DFT results

crystal & space group & case & experiment & theory & remark & cell volume per atom [Å3/atom] \\
\hline
Co6TaTi & Pmm2 & - & - & r²SCAN & doubtful & 12.1 \\
NbO8Ru3 & C2/m & at 10 GPa & - & AM05 & - & 10.4 \\
Ru & - & - & volume = 13.55 Å³/atom (diffraction) & MACE-MPA-0 (machine-learned potential) & - & 13.9 \\
Mg2TiO4 & Imma & -2.4% biaxial strain in the (010) plane & - & PET-OMAD-S (machine-learned potential) & - & 10.4 \\
A15 Fe & Pm-3n & - & Fe (Im-3m): volume = 11.64 Å³/atom (10 K, diffraction) & HSE & - & 12.7 \\
Bi3Sb & Im-3m & - & - & LAK & - & 36.3 \\
LiO6Sn2Ti & I4/m & - & - & SevenNet-0 (machine-learned potential) & - & 11.8 \\
Mo4V5 & P-3m1 & - & - & GGA-PBEsol & - & 13.9 \\
ZnIn2 & Fm-3m & - & - & AM05 & - & 23.0 \\
TiV2NbO8 & C222 & - & - & SevenNet-l3i5 (machine-learned potential) & - & 12.2 \\
Ga2PtSnSr & I4mm & at 10 GPa & - & SevenNet-l3i5 (machine-learned potential) & - & 20.5 \\
TaPtSi & Pnma & - & - & PET-OMat-S (machine-learned potential) & - & 15.3 \\